Al; DFT (PBEsol); mean atomic volume 16.2 Å³ per atom [measured: volume 16.60 Å³/atom (diffraction)]